DFT results

formula & space group & system & functional & remark & calculated electronic band gap [eV] & experimental value \\
\hline
ordered AlSe$_{0.75}$S$_{0.25}$ & No. 156 & - & DFT-LDA & - & 1.0 & - \\
TiO2(B) & C2/m & - & HSEsol & - & 4.3 & band gap = 3.0 eV (TiO2 (B), n-type) \\
TaNbCo6 & P-6m2 & -1.5% uniaxial strain along [11-20] & DFT (PBEsol) & - & 0.0 & - \\
ordered GeS$_{0.5}$Te$_{0.5}$ & No. 160 & +1.5% biaxial strain in the (10-10) plane, other dimensions held & HSE06@PBE & - & 0.6 & - \\
Ba$_{3}$SrNb$_{2}$O$_{9}$ & No. 164 & +2.25% shear strain between [1-100] and [11-20] & DFT (PBE) & - & 3.0 & - \\
BAl3PSbAs2 & Amm2 & - & vdW-DF2 & - & 1.2 & - \\
CrCS & No. 31 & -0.5% uniaxial strain along [001] & DFT-LDA & - & 0.0 & - \\
Pb2TiRuO6 & Pmm2 & +1.6% biaxial strain in the (001) plane, other dimensions held & HSE06 hybrid DFT & - & 0.0 & - \\
BiSbTe$_{3}$ & No. 160 & +1.5% uniaxial strain along [1-100] & PBE+D3(BJ) & doubtful: the gap is so narrow that the bands may be crossed or inverted & 0.0 & - \\
ordered In$_{0.5}$Ga$_{0.5}$P$_{0.5}$As$_{0.5}$ & No. 25 & - & HSE06@PBE & - & 0.7 & - \\
Fe3Co2Ni & Cmmm & +1.5% biaxial strain in the (010) plane & DFT (PBE) & - & 0.0 & - \\
TaVO$_{5}$ & No. 107 & - & DFT (PBEsol) & doubtful: the gap is so narrow that the bands may be crossed or inverted & 0.1 & - \\
HfTiSi2C4 & P3m1 & +3% biaxial strain in the (0001) plane, other dimensions held & B3LYP & - & 2.4 & - \\
AgCuAl3 & P3m1 & -0.8% biaxial strain in the (0001) plane & DFT (PBEsol) & - & 0.0 & - \\
ThIr2Si2 & P4/nmm & +1.5% biaxial strain in the (001) plane & LAK & - & 0.0 & unstrained ThIr2Si2 (P4/nmm): band gap = 0 eV (a metal, no gap) \\
rock-salt strontium telluride & - & - & r2SCAN+rVV10 & - & 2.1 & smallest direct gap = 3.6 eV (optical spectroscopy) \\
Cd2Ga2O5 & P-3m1 & at 6 GPa & r2SCAN meta-GGA & - & 1.1 & - \\
double perovskite Ba$_{2}$CaIrO$_{6}$ & - & - & DFT (PBE) & - & 0.0 & - \\
WZ aluminum arsenide & - & on the lattice of GaAs & HSE06 hybrid DFT & - & 2.4 & unstrained AlAs (sphalerite, F-43m): band gap = 2.23 eV (298 K) \\
Ga$_{2}$AlSbAs$_{2}$ & No. 156 & - & HSEsol & - & 0.4 & - \\
ordered Hf$_{0.5}$Ti$_{0.5}$Si & No. 26 & +2.4% uniaxial strain along [100], other dimensions held & r2SCAN meta-GGA & - & 0.0 & - \\
InAlP2 & P3m1 & -1% biaxial strain in the (11-20) plane & PBE0@PBE & - & 2.7 & Al0.5In0.5P (alloy, F-43m): smallest direct gap = 2.69 eV (film, 5 K) \\
CaZn$_{2}$P$_{2}$ & No. 164 & -3% uniaxial strain along [0001], other dimensions held & HSE06@PBE & - & 1.4 & - \\
SnSSe & No. 156 & on the lattice of GeSSe & HSEsol & - & 0.9 & SnSSe (alloy, P-3m1): band gap = 1.59 eV (nanostructure, diffuse reflectance) \\
ordered InP$_{0.4}$As$_{0.6}$ & No. 44 & +2% biaxial strain in the (010) plane, other dimensions held & r2SCAN meta-GGA & - & 0.2 & InP0.4As0.6 (alloy, F-43m): band gap = 0.79 eV (film, 77 K, photoluminescence) \\
ordered In$_{0.5}$Al$_{0.5}$P$_{0.5}$As$_{0.5}$ & No. 25 & - & HSE06@PBE & - & 1.8 & - \\
ordered Mg$_{0.5}$Cd$_{0.5}$SnAs$_{2}$ & No. 82 & - & WC & - & 0.0 & - \\
ordered In$_{0.25}$Ga$_{0.625}$Al$_{0.125}$N & No. 156 & -1.6% biaxial strain in the (0001) plane & PBE+D3(BJ) & - & 0.5 & - \\
SnCl$_{4}$ (tin(IV) chloride) & No. 13 & - & r2SCANh & - & 3.6 & - \\
Ba$_{3}$Au$_{2}$ & No. 148 & +2% biaxial strain in the (0001) plane, other dimensions held & DFT (PBEsol) & - & 0.0 & - \\
Zn3InAlO6 & R3m & +1% biaxial strain in the (0001) plane & DFT (PBEsol) & - & 1.3 & - \\
Nb$_{4}$BPTe$_{2}$ & No. 164 & - & r2SCAN meta-GGA & - & 0.0 & - \\